First-principles data

HfPt2 [I4/mmm] | DFT (PBEsol) | density of states within about 0.2 eV of the Fermi level 0.583 states/eV per atom | mean Fermi velocity 4.094 10⁵ m/s | shear modulus (Hill average) 48.73 GPa | Young's modulus (Hill average) 136.1 GPa | elastic constant C11 245.8 GPa | elastic constant C12 233.1 GPa
Pd₂As [Cmc2₁], -2.4% biaxial strain in the (001) plane | DFT (PBEsol) | volume 14.8 Å³/atom; vs experiment: unstrained Pd2As (Cmc21): volume 14.98 Å³/atom (diffraction)
WAs [Cmcm] | SCAN | density of states within about 0.4 eV of the Fermi level 0.521 states/eV per atom
CdClI [P-1] | DD-r²SCANH | theoretical band gap 4.40 eV
PdNb₂O₆ [C2/m], on the lattice of CuNb2O6 | PBE0 (remark: doubtful: a missing or small moment may come from starting with too little spin, or none) | theoretical band gap 2.63 eV
TlInSe [C2/m] | HSE06 hybrid DFT | density of states within about 0.2 eV of the Fermi level 0.127 states/eV per atom
Al8P5As3 [Pm] | DFT (PBEsol) (remark: doubtful) | mean electron effective mass 0.31 m_e
IrPtNi3Al5 [P4mm] | HSEsol | density of states within about 0.2 eV of the Fermi level 0.237 states/eV per atom
Ti₂Ru₆C [Fm-3m] | mBEEF | reflectance at 589 nm 59.96 % | refractive index at 589 nm 6.017 | extinction coefficient at 589 nm 3.297 | refractive index at 193 nm 1.380 | extinction coefficient at 193 nm 2.449
Ti₅Se₄ [I4/m] | r²SCAN-L (remark: doubtful: it includes the strain energy of another functional's geometry) | formation energy -1.09 eV/atom
In3GaAsSb3 [R3m], -0.8% biaxial strain in the (10-10) plane | PET-OMat-S (machine-learned potential) | energy relative to the unstrained cell 1.040 meV/atom | mean in-plane stress, positive in tension -0.617 GPa
full-Heusler MnCo₂Si | DFT-LDA | volume 10.4 Å³/atom; vs experiment: volume 11.09 Å³/atom (diffraction)
cesium hexachloroniobate(V) [R-3m] | r2SCAN meta-GGA | formation energy -1.75 eV/atom
ZrNbCoSi₂ [I-4m2] | mBEEF | formation energy -0.45 eV/atom
CH₃F [P2₁/c] | rVV10 | formation energy -0.62 eV/atom
RbCr₅S₈ [C2/m] | PBEsol+SOC | theoretical band gap 0.23 eV